Computed values

With rVV10, we obtain for a Cl-for-Se substitution (site 4 of 8) in Hf2ZrTiSe8 (P1, #1) (1 in 16) (remark: doubtful: it relaxed to a cell whose proportions differ from the given one's by over 8%) a substitution energy E_sub of -0.79 eV.
With optPBE-vdW, we obtain for Be3ZnTe3S (R3m) a V/N of 22.4 A^3/atom.
Calculations on a Cd-for-Pd substitution (13-fold site) in Pd8SnAs2 (P-1, #2) (1 in 24) with r2SCAN yield a N(E) within ~0.4 eV of EF of 0.346 states/eV per atom.
Calculations on a neutral vacant Ga site in Y3GaN (Pm-3m, #221) (40-atom cell) with HISS yield a N(E) within ~0.4 eV of EF of 0.506 states/eV per atom.
With HISS, we obtain for the Mo3Ru5(11-20) surface (P-6m2, #187) (4.1 Å film) an E_vac − EF of 3.93 eV.
Calculations on Ca4CoNiO6 (C2/m, #12) with BEEF-vdW (remark: doubtful: it includes the strain energy of another functional's geometry) yield a heat of formation of -2.30 eV/atom.
With rev-vdW-DF2, we obtain for HfZrGe2 (Pmc2_1, #26) (remark: doubtful: it includes the strain energy of another functional's geometry) a heat of formation of -0.70 eV/atom.
Calculations on an Y-for-Sc substitution in Sc2ZnAl (P4/mmm, #123) (25% Y) with SCAN yield a N(E) within ~0.4 eV of EF of 0.564 states/eV per atom.
Calculations on a neutral vacant Hf site in Ba3YHf2O9 (P-3m1, #164) (30-atom cell, from the pure elements) with r2SCAN yield a formation energy of 19.60 eV.
With PBEsol+D3(BJ), we obtain for a neutral vacant Ga site (site 1 of 2) in InGa4Te7 (Pmn2_1, #31) (24-atom cell, from the pure elements) (remark: doubtful: it includes the strain energy of another functional's geometry) a formation energy of 1.88 eV.
Calculations on the Y2VAsO8(1 0 0) surface (I-4m2, #119) (7.1 Å film) with PBEsol yield a surface formation energy of 0.58 J m-2.
Calculations on the BaNd2CoO5(1 0 0) surface (Immm, #71) (3.7 Å film) with PBEsol+U yield a magnetic moment of 1.00 Bohr magnetons per atom.
With LDA, we obtain for a Na-for-K substitution in KBS2 (R-3c, #167) (1 in 6) (remark: doubtful: it includes the strain energy of another functional's geometry) a substitution energy E_sub of 0.48 eV.
Calculations on the HgBi2(11-20) surface (P-3m1, #164) (9.0 Å film) with PBEsol yield a surface formation energy of 0.37 J m-2.
Calculations on In substituting for Cu in Bi2CuO4 (I4/mmm) (1 in 5) with PBEsol yield a N(E) within ~0.4 eV of EF of 0.079 states/eV per atom.
With r²SCAN+D3(BJ), we obtain for AlGaSn2Te2 (P2/m) a B0 of 27 GPa.
Calculations on the Rb2TeCl2Br4(1 0 1) surface (I4/m, #87) (18.3 Å film) with LDA yield a conduction band minimum below the vacuum level of 4.17 eV.
Calculations on W4Mo3C7 (P-6m2, #187) with r2SCAN yield a N(E) within ~0.4 eV of EF of 0.176 states/eV per atom.
With HSE06, we obtain for the Zr4AuAg(1 1 0) surface (P4/mmm, #123) (6.9 Å film) (remark: doubtful: it includes the strain energy of another functional's geometry) a surface formation energy of 1.90 J m-2.
With MS-PBEl, we obtain for Ca6Cu14MgZn2Ag (R3m) (remark: doubtful: it includes the strain energy of another functional's geometry) an enthalpy of mixing ΔH_mix from the R-3m end members Ca3Cu7MgZn and Ca3Cu7ZnAg of -5.177 meV atom⁻¹.
Calculations on a slab cut parallel to the (110) plane of Ti3Co2Cu (about 8 Å thick, with Ir for the outermost Co) with PBEsol yield an E_vac − EF of 4.19 eV.
Calculations on the Zn5S4Te(1 0 0) surface (I-4, #82) (13.0 Å film) with PBEsol yield a conduction band minimum below the vacuum level of 4.09 eV.
With PBEsol, we obtain for the NbMo4Cr(1 0 1) surface (P4/mmm, #123) (11.8 Å film) a N(E) within ~0.2 eV of EF of 0.797 states/eV per atom.
With HSE06, we obtain for Y2Pd2Ga (P4/mbm, #127) a computed VBM–CBM gap of 0.00 eV.
Calculations on a Co-for-Pt substitution (4-fold site) in Sr2Pt3ZnGe4 (P-4m2, #115) (6.67% Co) with PBEsol yield a N(E) within ~0.4 eV of EF of 0.441 states/eV per atom.
With HSE06, we obtain for the Sc2MnGe2(1 0 0) surface (P4/mbm, #127) (9.8 Å film) (remark: not the ground state; doubtful: it includes the strain energy of another functional's geometry) a surface formation energy of 1.56 J m-2.
With PBEsol, we obtain for a neutral vacant Ti site in a sheet of ZrTi2Se6 (27-atom cell, from the pure elements) a formation energy of 4.96 eV.
Calculations on Fe2O3 (R-3c) with r2SCAN (remark: doubtful: the run may have ended in a false, metastable or unconverged electronic or spin state) yield a cell parameter a of 4.793 angstrom, a cell length c of 13.14 angstrom, a calculated density of 6.087 g/cm³, a mean distance to the closest neighbouring atom of 1.893 angstrom and a mean interatomic distance between iron and its 6 nearest neighbouring atoms of 1.925 angstrom. In the lab, it shows a = 5.036, c = 13.751 Å (corundum-type alpha, hexagonal setting, powder XRD) and a density of 5.26 g/cm³ (hematite, specific gravity).
Calculations on Na3LiTi4Ir4Sn4 (P-43m) with PBEsol yield an isotropic shear modulus μ (Hill approximation) of 64.70 GPa, a modulus of elasticity (Hill average) of 168.7 GPa, a largest normal-mode wavenumber at the simulation cell's Brillouin-zone center of 397.9 cm-1, a median of the optical transition energies of 2.684 eV, an enthalpy of mixing ΔH_mix from the F-43m end members LiTiIrSn and NaTiIrSn of 5.454 meV atom⁻¹ and a Voigt-Reuss-Hill Poisson ratio ν_VRH of 0.303.
Calculations on the Ti4CSb2(0 0 1) surface (I4/mmm, #139) (21.0 Å film) with HSE06 (remark: doubtful: it includes the strain energy of another functional's geometry) yield a surface formation energy of 0.66 J m-2.
Calculations on the LaSc2Al3(1 1 0) surface (P4/mmm, #123) (9.8 Å film) with mBEEF yield an E_vac − EF of 3.14 eV.
With TASK, we obtain for the WC-type HfS(11-20) surface (6.7 Å film) a conduction band minimum below the vacuum level of 2.62 eV.